According to r2SCAN+rVV10, tetragonal Gd1 Si1 Ti1 (P4/nmm) has a ΔHf of -0.7 eV atom⁻¹.
At the r2SCAN level, monoclinic Ca1 O3 Ti1 (P2₁/c) shows a ΔHf of -3.4 eV atom⁻¹. Experimentally, Ca1 O3 Ti1 (Pnma) has a formation enthalpy of -1661 kJ/mol (298 K, Kubaschewski's thermochemical tables).
According to r2SCAN, tetragonal Be1 Lu2 O5 Sr1 (I4/mcm) (spin-paired calculation) has a ΔHf of -3.5 eV atom⁻¹.
According to r2SCAN+rVV10, orthorhombic Ba1 Pd3 Si4 Zn1 (Cmcm) has a ΔHf of -0.5 eV atom⁻¹.
According to PBE, YAB (YAl3(BO3)4) (R32) has a ΔHf of -2.8 eV atom⁻¹.
According to r2SCAN, tetragonal Fe1 N2 Y1 (P4/nmm) has a ΔHf of -0.8 eV atom⁻¹.
According to r2SCAN+rVV10, trigonal Au1 Bi1 K2 (P3̄m1) has a ΔHf of -0.3 eV atom⁻¹.
According to PBE, NH4H2PO2 (Cmme) has a ΔHf of -0.8 eV atom⁻¹. Experimentally, it has a formation enthalpy of -180 kcal/mol (298 K).
At the r2SCAN level, trirutile CuTa₂O₆ shows a ΔHf of -2.5 eV atom⁻¹.
According to r2SCAN+rVV10, tetragonal Ag2 Hg1 Po4 Si1 (I4̄) has a ΔHf of 0.1 eV atom⁻¹.
At the PBE+U level, cubic Mn1 O6 Sr2 V1 (Fm3̄m) shows a ΔHf of -2.6 eV atom⁻¹.
According to PBE, tetragonal Si1 Ti1 V2 (P4₂/mmc) has a ΔHf of -0.4 eV atom⁻¹.